1. Ni8Co8Mo6Ge7 [Fm-3m]: GGA-PBE cell parameter a 11.34 Å
2. WAsBr [P-6m2]: PBE+D3(BJ) cell parameter a 3.123 Å, cell length c 13.61 Å, calculated density 9.780 g/cm3, mean distance to the closest neighbouring atom 2.629 Å
3. YCrO3 [Pnma], +1% biaxial strain in the (100) plane: r²SCAN (remark: not the ground state) cell parameter a 5.499 Å, unit cell dimension b 7.628 Å, cell length c 5.299 Å, calculated density 5.645 g/cm3, mean distance to the closest neighbouring atom 2.046 Å, shortest center-to-vertex distance in the Y coordination polyhedron 2.241 Å; vs experiment: YCrO3 (orthorhombic distorted perovskite, Pnma): a = 5.244, b = 5.524, c = 7.536 Å (ceramic, 300 K, Pbnm setting, powder XRD, on the paper's own axes); unstrained YCrO3 (Pnma): density 5.78 g/cm³
4. wurtzite HgTe [P63mc], -1.5% biaxial strain in the (11-20) plane: LDA cell parameter a 4.526 Å, cell length c 7.369 Å, calculated density 8.209 g/cm3, mean distance to the closest neighbouring atom 2.776 Å, shortest center-to-vertex distance in the Hg coordination polyhedron 2.776 Å, maximum first-shell bond length around mercury 2.788 Å; vs experiment: unstrained HgTe (F-43m): density 8.1 g/cm³
5. ZrS2, atomically thin sheet: r²SCAN cell parameter a 3.688 Å, mean distance to the closest neighbouring atom 2.568 Å, thickness between the outermost atoms 2.872 Å
6. GaInPAs [R3m], (0001)-plane biaxial strain: +0.75%: LDA cell parameter a 4.065 Å, cell length c 19.88 Å, calculated density 5.085 g/cm3, mean distance to the closest neighbouring atom 2.453 Å, shortest center-to-vertex distance in the P coordination polyhedron 2.444 Å, maximum first-shell bond length around phosphorus 2.526 Å
7. Pb3Mn2Ho12 [I4/mmm]: GGA-PBE cell parameter a 9.663 Å, cell length c 10.04 Å
8. GeS, atomically thin sheet: GGA-PBEsol cell parameter a 3.739 Å, mean distance to the closest neighbouring atom 2.377 Å, thickness between the outermost atoms 2.418 Å, shortest center-to-vertex distance in the S coordination polyhedron 2.377 Å, maximum first-shell bond length around sulfur 2.506 Å